Calculated properties

r2SCAN meta-GGA predicts that tetragonal Ti₄Ru₂NiAl₉ (P4mm) has a C33 of 191.5 GPa, a C44 of 106.6 GPa, a VRH Poisson's ratio of 0.282, a speed of sound (longitudinal, polycrystalline) of 6.966 km s⁻¹, a speed of sound (shear waves, polycrystal) of 3.837 km s⁻¹ and a Θ_D (elastic) of 519.2 K.
r2SCAN meta-GGA gives tetragonal Ti₂WB₂ (P4/mbm) a C33 of 418.1 GPa, a C44 of 187.8 GPa, a VRH Poisson's ratio of 0.202, a speed of sound (longitudinal, polycrystalline) of 7.405 km s⁻¹, a speed of sound (shear waves, polycrystal) of 4.525 km s⁻¹ and a Θ_D (elastic) of 659.4 K.
DFT (PBEsol) gives tetragonal ZrNiAgSi₂ (I-4m2) a C33 of 265.1 GPa, a C44 of 74.67 GPa, a VRH Poisson's ratio of 0.310, a speed of sound (longitudinal, polycrystalline) of 6.043 km s⁻¹, a speed of sound (shear waves, polycrystal) of 3.168 km s⁻¹ and a Θ_D (elastic) of 428.3 K.
r2SCAN meta-GGA gives tetragonal Ca₃LaPd₄ (P4/mmm) a C33 of 88.40 GPa, a C44 of 19.98 GPa, a VRH Poisson's ratio of 0.324, a speed of sound (longitudinal, polycrystalline) of 3.836 km s⁻¹, a speed of sound (shear waves, polycrystal) of 1.956 km s⁻¹ and a Θ_D (elastic) of 231.6 K.
r2SCAN meta-GGA gives trigonal LuAlSi₂ (P-3m1) a C33 of 123.6 GPa, a C44 of 53.23 GPa, a VRH Poisson's ratio of 0.294, a speed of sound (longitudinal, polycrystalline) of 5.006 km s⁻¹, a speed of sound (shear waves, polycrystal) of 2.705 km s⁻¹ and a Θ_D (elastic) of 338.8 K.
DFT (PBEsol) predicts that tetragonal MoWB (P4/mbm) has a C33 of 506.4 GPa, a C44 of 159.8 GPa, a VRH Poisson's ratio of 0.289, a speed of sound (longitudinal, polycrystalline) of 6.388 km s⁻¹, a speed of sound (shear waves, polycrystal) of 3.483 km s⁻¹ and a Θ_D (elastic) of 504.6 K.
r2SCAN+rVV10 predicts that CaH2O2 (P-3m1) has a C33 of 55.52 GPa, a C44 of 15.14 GPa and a VRH Poisson's ratio of 0.256. When CaH2O2 (P-3m1) is measured, the C33 is 32.6 GPa (portlandite), the C44 is 11.4 GPa (single crystal, Brillouin scattering) and the Poisson's ratio is 0.23 (single crystal, Brillouin scattering).
DFT (PBEsol) predicts that tetragonal K₅PtAgO₂ (P4/mmm) has a C33 of 68.86 GPa, a C44 of 8.01 GPa, a VRH Poisson's ratio of 0.270, a speed of sound (longitudinal, polycrystalline) of 3.375 km s⁻¹, a speed of sound (shear waves, polycrystal) of 1.895 km s⁻¹ and a Θ_D (elastic) of 205.3 K.
DFT-LDA predicts that rhombohedral Sc₂SeTe₂ (R-3m) has a C33 of 54.47 GPa, a C44 of 18.50 GPa and a VRH Poisson's ratio of 0.216.
DFT (PBEsol) predicts that hexagonal BaAu₂ (P6/mmm) has a C33 of 49.61 GPa, a C44 of 21.81 GPa, a VRH Poisson's ratio of 0.345, a speed of sound (longitudinal, polycrystalline) of 2.678 km s⁻¹, a speed of sound (shear waves, polycrystal) of 1.303 km s⁻¹ and a Θ_D (elastic) of 145.1 K.
DFT (PBEsol) gives tetragonal W₈Re (I4/mmm) (in the Nb₈Re lattice) a C33 of 401.2 GPa, a C44 of 112.8 GPa, a VRH Poisson's ratio of 0.269, a speed of sound (longitudinal, polycrystalline) of 4.586 km s⁻¹, a speed of sound (shear waves, polycrystal) of 2.576 km s⁻¹ and a Θ_D (elastic) of 331.4 K.
r2SCAN meta-GGA predicts that Ga4AlBAs6 (P3m1) has a C33 of 175.0 GPa, a C44 of 45.14 GPa, a VRH Poisson's ratio of 0.240, an empirically predicted hardness H_V of 7.469 GPa, a speed of sound (longitudinal, polycrystalline) of 5.390 km s⁻¹ and a speed of sound (shear waves, polycrystal) of 3.153 km s⁻¹.
DFT (PBEsol) gives hexagonal KBaBi (P-62m) a C33 of 40.98 GPa, a C44 of 13.93 GPa, a VRH Poisson's ratio of 0.260, a speed of sound (longitudinal, polycrystalline) of 2.732 km s⁻¹, a speed of sound (shear waves, polycrystal) of 1.557 km s⁻¹ and a Θ_D (elastic) of 148.9 K.
DFT-LDA gives Cd2HgS3 (P3m1) a C33 of 98.71 GPa, a C44 of 15.06 GPa, a VRH Poisson's ratio of 0.376, a speed of sound (longitudinal, polycrystalline) of 3.866 km s⁻¹, a speed of sound (shear waves, polycrystal) of 1.725 km s⁻¹ and a Θ_D (elastic) of 199.4 K.
DFT (PBEsol) predicts that YRh2Zn3 (P6/mmm) has a C33 of 254.0 GPa, a C44 of 60.65 GPa, a VRH Poisson's ratio of 0.332, a speed of sound (longitudinal, polycrystalline) of 4.916 km s⁻¹, a speed of sound (shear waves, polycrystal) of 2.466 km s⁻¹ and a Θ_D (elastic) of 325.5 K.
r2SCAN meta-GGA predicts that tetragonal AgCu₂AsSe₄ (I-42m) has a C33 of 74.18 GPa, a C44 of 26.02 GPa, a VRH Poisson's ratio of 0.355, a speed of sound (longitudinal, polycrystalline) of 3.970 km s⁻¹, a speed of sound (shear waves, polycrystal) of 1.880 km s⁻¹ and a Θ_D (elastic) of 222.2 K.
DFT (PBEsol) gives tetragonal Pd₅Cu₂Sb (I4/mmm) a C33 of 209.0 GPa, a C44 of 83.58 GPa, a VRH Poisson's ratio of 0.366, a speed of sound (longitudinal, polycrystalline) of 4.746 km s⁻¹, a speed of sound (shear waves, polycrystal) of 2.179 km s⁻¹ and a Θ_D (elastic) of 300.7 K.
HSE06 hybrid DFT predicts that trigonal MgAs₂O₆ (P-31m) has a C33 of 197.5 GPa, a C44 of 60.35 GPa, a VRH Poisson's ratio of 0.256, a speed of sound (longitudinal, polycrystalline) of 7.421 km s⁻¹, a speed of sound (shear waves, polycrystal) of 4.252 km s⁻¹ and a Θ_D (elastic) of 654.1 K.
r2SCAN+D3(BJ) gives trigonal La₂CI₂ (P-3m1) (in the Y₂CI₂ lattice) a C33 of 132.1 GPa, a C44 of 27.87 GPa and a VRH Poisson's ratio of 0.319.
DFT (PBEsol) predicts that CuAgSn6 (R-3) has a C33 of 66.12 GPa, a C44 of 16.50 GPa, a VRH Poisson's ratio of 0.390, a speed of sound (longitudinal, polycrystalline) of 3.278 km s⁻¹, a speed of sound (shear waves, polycrystal) of 1.390 km s⁻¹ and a Θ_D (elastic) of 162.3 K.
DFT (PBEsol) predicts that rhombohedral Zr₄C₃ (R-3m) has a C33 of 285.2 GPa, a C44 of 65.49 GPa, a VRH Poisson's ratio of 0.246, a speed of sound (longitudinal, polycrystalline) of 6.746 km s⁻¹, a speed of sound (shear waves, polycrystal) of 3.914 km s⁻¹ and a Θ_D (elastic) of 529.9 K.
rVV10 gives YPdAl5 (P4/mmm) a C33 of 177.8 GPa, a C44 of 54.55 GPa, a VRH Poisson's ratio of 0.228, a speed of sound (longitudinal, polycrystalline) of 6.252 km s⁻¹, a speed of sound (shear waves, polycrystal) of 3.712 km s⁻¹ and a Θ_D (elastic) of 461.6 K.
r2SCAN meta-GGA gives tetragonal Sc₆CuAuAl₄ (I4/mmm) a C33 of 104.8 GPa, a C44 of 75.65 GPa, a VRH Poisson's ratio of 0.290, a speed of sound (longitudinal, polycrystalline) of 5.595 km s⁻¹, a speed of sound (shear waves, polycrystal) of 3.044 km s⁻¹ and a Θ_D (elastic) of 379.2 K.
DFT (PBEsol) gives trigonal Sr₃Mg₂Ag₂Sb₄ (P-3m1) (in the Sr₃Mg₂Ag₂As₄ lattice) a C33 of 94.40 GPa, a C44 of 44.43 GPa, a VRH Poisson's ratio of 0.301, a speed of sound (longitudinal, polycrystalline) of 4.707 km s⁻¹, a speed of sound (shear waves, polycrystal) of 2.510 km s⁻¹ and a Θ_D (elastic) of 287.7 K.